According to GGA-PBEsol, NaVO2 [R-3m] (-1.5% (001) biaxial strain) (remark: not the ground state) has a lowest optical phonon at the zone centre (negative if imaginary) of 194.0 cm⁻¹. In the lab, NbRh3 (Pm-3m) shows a volume of 14.34 Å³/atom (diffraction). At the PET-OMat-S (machine-learned potential) level, NbRh3 [Pm-3m] shows a volume of 14.8 Å³/atom. At the GGA-PBEsol level, GeSiO4 [P63] shows a calculated smallest direct gap of 4.391 eV. At the HSE06@PBE level, a two-dimensional crystal of InS (indium monosulfide) (in the unit cell of InSe) shows a calculated smallest direct gap of 2.087 eV. At the GGA-PBEsol level, HfZrNb2O8 [Pmm2] (+1% (001) biaxial strain) (remark: doubtful: the average over energy may be far from the value at the Fermi level itself, and can even change the other way) shows a density of states within about 0.4 eV of the Fermi level of 0.491 states/eV per atom. At the GGA-PBE level, Rb3ScI6 [Fm-3m] shows a calculated band gap of 2.40 eV. According to GGA-PBEsol, MgZnSc4O8 [F-43m] (+1.2% uniaxial deformation along [001]) has a calculated smallest direct gap of 3.519 eV. According to PBE+U, Hg2NiF6 [P42/mnm] has a net magnetic moment of 0.22 μB/atom. In experiments on Si3N4 (phase not stated), the formation enthalpy is -787.8 kJ/mol (298.15 K). At the PBE+D3(BJ) level, willemite-II silicon nitride (remark: doubtful: it includes the strain energy of another functional's geometry) shows a formation energy of -1.19 eV/atom. According to GGA-PBEsol, cubic vanadium carbide (pressurized to 6 GPa) (remark: without LO-TO splitting) has a highest zone-center phonon frequency of 588 cm-1. According to PET-OMAD-S (machine-learned potential), Mg2GaVP4 [I-4] (remark: without LO-TO splitting) has a highest zone-center phonon frequency of 421 cm-1. At the GGA-PBEsol level, Ga5AlN6 [P3m1] (-2.4% (0001) biaxial strain) shows a volume of 10.8 Å³/atom. According to vdW-DF-C09, Pb2ZrNbO6 [P4mm] has a density of states within about 0.2 eV of the Fermi level of 0.402 states/eV per atom. At the rev-vdW-DF2 level, W2Ti2SeSTe6 [Pm] (+1.5% biaxial strain in (001), no Poisson relaxation) shows a density of states within about 0.4 eV of the Fermi level of 0.433 states/eV per atom, an energy relative to the unstrained cell of 4.190 meV/atom and a mean in-plane stress, positive in tension of 1.882 GPa. According to HSE06@PBE, NaAlS2 [I41/amd] has a calculated smallest direct gap of 3.511 eV. At the GGA-PBE level, IrPtGeSi [Pmn21] shows a density of states within about 0.2 eV of the Fermi level of 0.140 states/eV per atom. At the GGA-PBEsol level, Pb2TiSnO6 [Pmm2] shows a lattice constant a of 3.994 Å, a lattice constant b of 7.932 Å, a lattice constant c of 4.138 Å, a density of 8.575 g/cm³ and a mean distance to the nearest neighbour of 2.047 Å. At the GGA-PBEsol level, SnWO5 [Pm] (+0.5% biaxial strain in the (001) plane) shows a longest distance from O to its first shell of neighbours of 2.160 Å and a strain normal to the (001) plane of -0.087 %. At the GGA-PBE level, YInN2 [P4/nmm] (-0.75% (001) biaxial strain) (remark: doubtful) shows a static dielectric constant of 56.8. According to rVV10, CdGe2Br6 [P-3m1] has a formation energy of -0.96 eV/atom. At the MS2 level, Fe5Co3Pt2 [P4/mmm] shows a net magnetic moment of 2.06 μB/atom. According to PET-OMat-S (machine-learned potential), ordered AlAs0.5Sb0.5 [R3m] has a formation energy of -0.28 eV/atom. At the GGA-PBEsol level, Sr3Ru2O5Br2 [I4/mmm] (-1.5% (001) biaxial strain) shows a density of states within about 0.4 eV of the Fermi level of 0.615 states/eV per atom, an energy relative to the unstrained cell of 3.200 meV/atom and a mean in-plane stress, positive in tension of -1.724 GPa. According to GGA-PBE, V2WTa [Fm-3m] has an elastic constant C44 of 46.90 GPa, a Poisson's ratio (Hill average) of 0.379, a longitudinal speed of sound in a polycrystal of 4.778 km/s, a transverse speed of sound in a polycrystal of 2.110 km/s and an elastic Debye temperature of 285.8 K.